{"formula": "magnesium ruthenium boride (MgRu2B2)", "sg": "P4/mbm", "xc": "DFT (r2SCAN)", "volume [Å^3/atom]": 11}
{"formula": "intermetallic MnAuZn", "sg": "I4mm", "xc": "DFT (r2SCAN)", "volume [Å^3/atom]": 16}
{"formula": "strontium scandium bismuth arsenide (Sr2Sc2Bi2As)", "sg": "I4/mmm", "xc": "r2SCAN+rVV10", "volume [Å^3/atom]": 31}
{"formula": "calcium lanthanum nitride (CaLaN)", "sg": "P3m1", "xc": "r2SCAN+rVV10", "volume [Å^3/atom]": 24}
{"formula": "barium zinc oxysulfide", "sg": "Pca2_1", "xc": "DFT (r2SCAN)", "volume [Å^3/atom]": 21, "expt.": "BaZnOS (Cmcm): volume = 19.47 Å³/atom (240 K, diffraction)"}
{"formula": "intermetallic Pd3Ga2", "sg": "R-3m", "xc": "DFT (r2SCAN)", "volume [Å^3/atom]": 15}
{"formula": "BaZrIr", "sg": "P4/nmm", "xc": "DFT (r2SCAN)", "volume [Å^3/atom]": 28}
{"formula": "intermetallic ZrNi4Pt", "sg": "F-43m", "xc": "DFT (r2SCAN)", "volume [Å^3/atom]": 13}
{"formula": "potassium uranium zirconium selenide (K4U3ZrSe8)", "sg": "R-3m", "xc": "r2SCAN+rVV10", "volume [Å^3/atom]": 29}
{"formula": "Ti2O(PO4)2", "sg": "C2/m", "xc": "DFT (r2SCAN)", "volume [Å^3/atom]": 11, "expt.": "Ti2O(PO4)2 (P-1): volume = 14.88 Å³/atom (diffraction)"}
{"formula": "strontium uranium nitride (Sr4UN4)", "sg": "C2/m", "xc": "r2SCAN+rVV10", "volume [Å^3/atom]": 23}
{"formula": "intermetallic Fe6CoIr5", "sg": "Immm", "xc": "DFT (r2SCAN)", "volume [Å^3/atom]": 13}